Calculated properties

Task: estimate the r²SCAN result for a thin film exposing the (100) face of iridium monoboride (IrB) (≈8 Å thick, Ir → Pt substitution at the outermost Ir sites).
Answer: calculated band gap 0.00 eV

Task: estimate the HSEsol result for the (001) face of Y3Te2S2 (C2/m) (7.2 Å thick film).
Answer: calculated band gap 0.00 eV

Task: estimate the HSE06 result for the (111) face of Mg2RuH6 (Fm-3m) (11.4 Å thick film).
Answer: calculated band gap 4.49 eV

Task: estimate the HSE06 result for Ti5In2Sb (I4/mmm).
Answer: calculated band gap 0.00 eV

Task: estimate the r²SCAN result for CsKTe (P4/nmm).
Answer: calculated band gap 2.48 eV

Task: estimate the HSE06 result for the (110) face of CaPtAl4 (Cmcm) (8.1 Å thick film).
Answer: calculated band gap 0.00 eV

Task: estimate the r²SCAN+SOC result for the (110) face of ZrCd (P4/nmm) (8.7 Å thick film).
Answer: calculated band gap 0.00 eV

Q: What does SOGGA11 give for Ti2CuAl2 (Fmm2)?
A: The calculated band gap is 0.00 eV.

Task: estimate the HISS result for a thin film exposing the (010) face of LaRu2B2 (≈9-Å-thick layer).
Answer: calculated band gap 0.00 eV

Q: What does HSE06 give for the (0001) surface of Ni2CuSn4 (R-3m) (8.6 Å film)?
A: The calculated band gap is 0.00 eV.

Q: What does HSE06 give for Sr2AcYO4I2 (Amm2)?
A: The calculated band gap is 4.27 eV.

Q: What does GGA-PBEsol give for the (100) face of SrMg6La5 (Immm) (8.3 Å thick film)?
A: The calculated band gap is 0.00 eV.

Q: What does HSE06 give for BaCaAu2 (P4/mmm)?
A: The calculated band gap is 0.00 eV.

Q: What does LDA give for the (100) face of NaCa3Bi2H (Immm) (9.2 Å thick film)?
A: The calculated band gap is 0.16 eV.

Task: estimate the r²SCAN+rVV10 result for a free-standing 2D crystal of AlIn2Se3 (P1) (layer count 2).
Answer: calculated band gap 1.98 eV

Q: What does LDA give for HfTa2TiSe8 (Cm)?
A: The calculated band gap is 0.00 eV.

Q: What does r²SCAN give for a (10-10) film of LuAgSn (about 8 Å thick, with Li for the outermost Ag)?
A: The calculated band gap is 0.00 eV.

Q: What does HSE06 give for delafossite CuCoO2 (R-3m)?
A: The calculated band gap is 2.38 eV.

Task: estimate the evGW0@PBEsol result for hafnium disulfide (HfS2) (R-3m).
Answer: calculated band gap 2.00 eV
When HfS2 (P-3m1) is measured, the band gap is 2.0 eV (indirect).

Task: estimate the vdW-DF2 result for a (11-20) film of KCuCl2 (about 10 Å thick (on the ordered crystal's own axes), with Cs for the outermost K).
Answer: calculated band gap 2.83 eV

Q: What does HISS give for vanadium sesquioxide (V2O3) (C2/m)?
A: The calculated band gap is 0.00 eV.
As measured, V2O3 (C2/c) has a band gap of 0.6 eV (at an unstated temperature).

Q: What does HSE06 give for barium hafnium sulfide (BaHfS3) (Cmcm)?
A: The calculated band gap is 1.21 eV.

Q: What does HISS+SOC give for the (010) surface of In4GaP4Sb (Imm2) (4.2 Å film)?
A: The calculated band gap is 1.46 eV.

Q: What does PBEsol+DMFT give for Ir4Ni (I4/m)?
A: The calculated band gap is 0.00 eV.

Q: What does HISS give for the (11-20) face of CuAl4 (R-3m) (11.2 Å thick film)?
A: The calculated band gap is 0.00 eV.

Q: What does WC give for Ba4GaGe7 (P-6m2)?
A: The calculated band gap is 0.00 eV.

Task: estimate the GGA-PBEsol result for MgZn2InGaO6 (Pm).
Answer: calculated band gap 0.89 eV

Q: What does HISS give for the (100) face of CaGa2Sn (Pnma) (10.7 Å thick film)?
A: The calculated band gap is 0.00 eV.

Q: What does r²SCANh give for ZrSnPtSe6 (Cm)?
A: The calculated band gap is 1.35 eV.

Q: What does GGA-PBEsol give for the (001) face of TaNb4 (I4/m) (8.2 Å thick film)?
A: The calculated band gap is 0.00 eV.

Task: estimate the HSE12s result for RbBaBr3 (Pmmn).
Answer: calculated band gap 5.34 eV

Task: estimate the HSE06 result for the (100) face of Ag5Al4 (I4/mmm) (8.7 Å thick film).
Answer: calculated band gap 0.00 eV